DFT results

HSE06 predicts that barium ferrite (P6₃/mmc, No. 194) has an energy of formation of -1.85 eV per atom.
Measurements on NaSb (P21/c) find a volume of 29.80 Å³/atom (diffraction). AM05 gives NaSb (P2₁/c, No. 14) a volume of 29.7 Å³ per atom.
Experiment gives SnTe (Fm-3m) a band gap of 0.18 eV (rock salt). r2SCANh gives NaCl-type tin monotelluride a calculated band gap of 0.40 eV.
r2SCAN0 gives potassium titanyl arsenate (Pna2₁, No. 33) an electronic permittivity of 3.10.
revPBE predicts that alpha-lithium orthoborate has a calculated band gap of 5.18 eV.
Experiment gives K2EuSiSe5 (P21/c) a volume of 28.44 Å³/atom (171 K, diffraction). r2SCAN gives K2EuSiSe5 (P21/c) a volume of 28.7 Å³ per atom.
As measured, ZrRh3 (Pm-3m) has a volume of 15.06 Å³/atom (diffraction). LAK predicts that L12 ZrRh₃ has a volume of 15.9 Å³ per atom.
r2SCAN gives filled skutterudite CeRu₄Sb₁₂ a volume of 23.9 Å³ per atom.
Experimentally, MnSiO3 (P-1) has a formation enthalpy of -1320.9 kJ/mol (298 K). optB86b-vdW gives manganese metasilicate (P2₁/c, No. 14) an energy of formation of -2.33 eV per atom.
When NaF (Fm-3m) is measured, the C44 is 28.22 GPa (cubic, single crystal, 300 K). BEEF-vdW gives rock-salt NaF (Fm-3m) an elastic constant C33 of 89.9 GPa, an elastic constant C44 of 30.0 GPa and an elastic constant C66 of 30.0 GPa.
r2SCANh predicts that PbFeO(BO₃) (Pnma, No. 62) has a bulk modulus of 74 GPa.
HSE06+D3 predicts that Pd₂ZrGa (Fm-3m, No. 225) has an energy of formation of -0.91 eV per atom.
BEEF-vdW gives B2 RuGa (Pm-3m) a net moment of 0.00 μB per atom.
PBE gives Zn₂MoO₄(SeO₃) (P2₁, No. 4) a lattice constant a of 5.186 Å, a lattice constant b of 8.709 Å, a lattice constant c of 7.412 Å and a cell angle β of 99.00 degrees.
Experiment gives KTaO3 (Pm-3m) a band gap of 3.5 eV (perovskite, approximate). LC-ωPBE gives cubic potassium tantalum oxide (on the r2SCAN structure) a calculated band gap of 8.93 eV.
Experimentally, HgSe (F-43m) has a highest zone-centre phonon of 133 cm⁻¹ (90 K, Raman scattering). BLYP predicts that zincblende mercuric selenide (remark: without LO-TO splitting) has a top optical phonon of 96 cm⁻¹.
Experimentally, CoSi (P213) has a bulk modulus of 207 GPa. revTPSS predicts that B20 cobalt monosilicide has a bulk modulus of 252 GPa.
As measured, CuF2 (P21/c) has a volume of 11.45 Å³/atom (diffraction). PBEsol predicts that monoclinic cupric fluoride has a volume of 11.5 Å³ per atom.
HSE06 gives Tl-2212 (Tl2212) a calculated least direct gap of 1.80 eV.
G0W0@r2SCAN, plus r2SCAN's shift by spin-orbit coupling predicts that KAsSe₂ (Cc, No. 9) (on the r2SCAN+rVV10 structure) has a calculated band gap of 2.76 eV.
In experiments on Cs2CdGe3S8 (P212121), the band gap is 3.38 eV (orthorhombic). r2SCAN0 predicts that Cs₂CdGe₃S₈ (P2₁2₁2₁, No. 19) has a calculated least direct gap of 4.54 eV.
r2SCAN0 gives barium magnesium tantalate (P-3m1, No. 164) an electronic permittivity of 3.90.
Experimentally, La2Zr2O7 (Fd-3m) has a bulk modulus of 168 GPa (powder, synchrotron XRD in a diamond anvil cell). PBE0 gives pyrochlore lanthanum zirconate a bulk modulus of 172 GPa.
rev-vdW-DF2 gives spinel manganese thiochromite (Fd-3m, No. 227) a longitudinal speed of sound of 5.76 km/s, a transverse speed of sound of 2.98 km/s and a Debye temperature of 380 K.
Experiment gives VBO3 (R-3c) a saturation moment per atom of 0.362 μB (single crystal, static magnetisation). B3LYP predicts that calcite-type vanadium borate has a net moment of 0.40 μB per atom.
In the lab, MnPtGa (P63/mmc) shows a = 4.334, c = 5.583 Å (single crystal, 300 K, single-crystal X-ray diffraction). r2SCAN+D3 predicts that hexagonal MnPtGa has a lattice constant a of 4.309 Å and a lattice constant c of 5.534 Å.
rVV10 gives berthierite (FeSb2S4) (Pnma) a spin moment of Fe of 0.00 μB.
SCAN predicts that Cs₂AgVS₄ (Fddd, No. 70) has an energy of formation of -1.17 eV per atom.
In the lab, Pt2Si (I4/mmm) shows a volume of 15.49 Å³/atom (diffraction). r2SCAN0 predicts that tetragonal diplatinum silicide has a volume of 15.1 Å³ per atom.
r2SCANh gives Heusler Ru₂TiSn a lattice constant a of 6.231 Å.
Experiment gives SnGeS3 (P21/c) a volume of 24.47 Å³/atom (diffraction). BEEF-vdW gives SnGeS₃ (P2₁/c, No. 14) a volume of 28.4 Å³ per atom.
LAK predicts that calcium metavanadate (C2/m, No. 12) has a calculated least direct gap of 3.28 eV.